Crystal	Symmetry	Case	experimental value	Functional	Computed band gap [eV]
Sc5CoAg4	P4/mmm	(110) surface, 4.6 Å film	-	PBEsol+SOC	0.00
Al2CO	I-42d	(110) facet, 4.7 Å thick	-	HSEsol	1.29
BaAl2O4	Ama2	-	BaAl2O4 (P63): optical gap 6.5 eV (roughly, at 10 K, by ultraviolet excitation spectroscopy, on a powder)	DFT (r2SCAN)	4.54
Ge2Si	C2	-	-	DFT (r2SCAN)	1.05
Rb2In2As2O	C2/m	-	-	vdW-DF3-opt2	0.73
ScOCl	Pmmn	2D sheet, 3-layer	-	HISS	6.86
Sb4S2SeTe3	Cm	-	-	rVV10	0.46
L10 VIr	P4/mmm	-	-	hybrid DFT (HSE06)	0.00